{"compound": "Bi2O3", "space_group": "Fdd2", "observed": "Bi2O3 (P-421c): volume = 16.91 Å³/atom (diffraction)", "method": "PET-MAD-S 1.6 (machine-learned potential)", "V/N [A^3/atom]": 17.4}